Simulation summary

Within DFT-HSE06, HgSnSe in R3m is found to have a calculated band gap of 1.36 eV.

Within vdW-DF, Pb3Si13 in R3m is found to have a calculated band gap of 0.00 eV.

B4P3As in P3m1 (+3.6% shear, axes [11-20] and [1-100]) was studied in r²SCANh, where its calculated band gap equals 1.09 eV.

Within r²SCAN+D3(BJ), C6H5I2N in P2_12_12_1 ((010)-plane biaxial strain: +2%, cell clamped out of plane) is found to have a calculated band gap of 3.02 eV.

MgLu2O4 in Cmce was studied in DFT-r2SCAN, where its calculated band gap equals 4.43 eV.

Ga6PSb5 in Pmmm was studied in DFT-HSE06, where its calculated band gap equals 0.00 eV.

Within DFT-HSE06, Sr3As2 in P-3m1 is found to have a calculated band gap of 1.12 eV.

Within r²SCAN+SOC, Lu2ZnSi2 in Immm is found to have a calculated band gap of 0.00 eV.

chalcopyrite zinc silicon diphosphide in I-42d (-2.4% equibiaxial strain in (110)) was studied in GLLB-SC, where its calculated band gap equals 1.76 eV. As measured, unstrained ZnSiP2 (chalcopyrite, I-42d) has a band gap of 2.1 eV.

Within GLLB-SC, AgNCO in Cmcm (8 GPa) is found to have a calculated band gap of 2.86 eV.

Within PBEsol+D3, Ca3Ga2O6 in I4/mmm (+1% uniaxial deformation along [100]) is found to have a calculated band gap of 1.49 eV.

TiC in P-6m2 was studied in PBEsol+DMFT, where its calculated band gap equals 0.00 eV.

Within DFT-HSE06, MgWN2 in P63/mmc (+2% biaxial strain in the (0001) plane) is found to have a calculated band gap of 1.13 eV.

In3GaAs2Sb2 in Amm2 (-2% biaxial strain in the (010) plane) was studied in N12, where its calculated band gap equals 0.00 eV.

Within GW (G0W0@PBE), C22H8S6 in P-1 (1 GPa) is found to have a calculated band gap of 1.92 eV.

Within r²SCAN+rVV10, HgMgSe2 in Pmmn is found to have a calculated band gap of 0.00 eV.

Within DFT-HSE06, MgZn3SeTe3 in P3m1 (in the unit cell of MgCd3SeTe3) is found to have a calculated band gap of 1.19 eV.

Within DFT-r2SCAN, KAuPSe3 in C2/m (+2.4% uniaxial strain along [100]) is found to have a calculated band gap of 1.30 eV. Experimentally, unstrained KAuPSe3 (C2/m) has a band gap of 1.93 eV (powder, 295 K, diffuse reflectance absorption edge).

rhombohedral Ba2BiTaO6 (6 GPa) was studied in DD-RSH-CAM, where its calculated band gap equals 4.04 eV. When Ba2BiTaO6 (R-3) is measured, the band gap is 3.2 eV (film, 40 nm, optical absorption).

TiSn3SSe7 in P3m1 was studied in r²SCANh, where its calculated band gap equals 0.81 eV.

Within DFT-PBEsol, TbPtC2 in Amm2 (+1% uniaxial deformation along [100]) is found to have a calculated band gap of 0.00 eV.

Within HSE06+D3(BJ), C18H10F3NO6S4 in P-1 is found to have a calculated band gap of 1.79 eV.

GaAl3B2N6 in P3m1 (5 GPa) was studied in HSE06@PBE, where its calculated band gap equals 5.12 eV.

Fe5Cd in Cmmm (in the unit cell of Fe5Zn) was studied in HISS (remark: doubtful: it relaxed to a cell whose proportions differ from the given one's by over 8%), where its calculated band gap equals 0.00 eV.